Simulation summary

Calculations on B5 N6 Sc1 [P3m1] with r2SCAN+D3(BJ)-ATM+SOC yield a cell volume per atom of 10.6 Å³/atom.
Calculations on antiperovskite MgCNi3 (-2.4% biaxial strain in the (001) plane) with SevenNet-0 (machine-learned potential) yield a cell volume per atom of 10.9 Å³/atom.
Calculations on Hg1 I2 N1 P1 [Amm2] (at 3 GPa) with optB88-vdW yield a cell volume per atom of 27.7 Å³/atom.
Calculations on nickel monoselenide [P42/mmc] (+1.5% uniaxial strain along [001]) with PET-OMat-S (machine-learned potential) yield a cell volume per atom of 18.8 Å³/atom. When unstrained NiSe (P63/mmc) is measured, the volume is 15.51 Å³/atom (diffraction).
Calculations on Co1 O6 Pb2 Te1 [Fm-3m] with MACE-MPA-0 (machine-learned potential) (remark: not the ground state) yield a cell volume per atom of 13.4 Å³/atom. As measured, it has a volume of 12.82 Å³/atom (diffraction).
With MACE-MPA-0 (machine-learned potential), we obtain for Ba1 Hf1 O6 Sr1 Ti1 [F-43m] (-1.5% biaxial strain in the (001) plane) a cell volume per atom of 13.3 Å³/atom.
With DFT (PBEsol), we obtain for C1 K1 P1 Ti2 [P4mm] (-1.5% biaxial strain in the (110) plane) a cell volume per atom of 21.0 Å³/atom.
Calculations on B2 Fe1 Ni1 [Pmn21] (-1.5% uniaxial strain along [100]) with CHGNet 0.3.0 (machine-learned potential) yield a cell volume per atom of 8.0 Å³/atom.
With DFT (PBE), we obtain for Y2PtZn [P4/mmm] (+0.5% biaxial strain in the (001) plane) a cell volume per atom of 22.3 Å³/atom.
With r2SCAN meta-GGA, we obtain for Ge1 N4 Si1 Zn2 [Pc] a cell volume per atom of 10.8 Å³/atom.
Calculations on Al1 Ga2 In1 O6 [R3] with DFT (PBE) yield a cell volume per atom of 10.5 Å³/atom.
With PET-OMat-S (machine-learned potential), we obtain for Cd2 Pb2 Se1 Te3 [Pmmm] a cell volume per atom of 31.0 Å³/atom.